Task: estimate the HSE06 result for Nd2MnGaO6 (neodymium manganese gallium oxide) (space group P2_1/c) (remark: 4f levels left out).
Answer: calculated E_g 2.74 eV

Task: estimate the GW (G₀W₀@r2SCAN) result for Rb2AgVSe4 (rubidium silver vanadium selenide) (space group Fddd) (start: r²SCAN).
Answer: calculated E_g 2.30 eV

Task: estimate the r2SCAN+rVV10 result for Sr2Pd2Sn (space group C2/c).
Answer: calculated E_g 0.00 eV

Task: estimate the HSE06 result for GaAl4As5 (gallium aluminum arsenide) (space group Imm2).
Answer: calculated E_g 2.07 eV

Task: estimate the r²SCAN result for CaPdF6 (space group R-3).
Answer: calculated E_g 2.70 eV

Task: estimate the HSE06 result for SrCdGeS4 (space group Ama2).
Answer: calculated E_g 3.35 eV
In the lab, it shows a band gap of 2.6 eV (powder).

Task: estimate the optB86b-vdW result for (NO2)8PaSb7F48 (space group Immm).
Answer: calculated E_g 3.20 eV

Q: What does HSE06 give for Y4Al2O9 (space group P21/c)?
A: The calculated E_g is 6.07 eV.

Q: What does HSE06 give for Hg3SeS2 (space group Cc)?
A: The calculated E_g is 0.14 eV.

Q: What does HSE06 give for Ag2TiO3 (silver titanium oxide) (space group C2/c)?
A: The calculated E_g is 2.63 eV.

Task: estimate the r²SCAN result for Hf4NiSi (space group P4/mcc).
Answer: calculated E_g 0.00 eV

Q: What does HSE06 give for pyrite-type MgSe2 (space group Pa-3)?
A: The calculated E_g is 2.67 eV.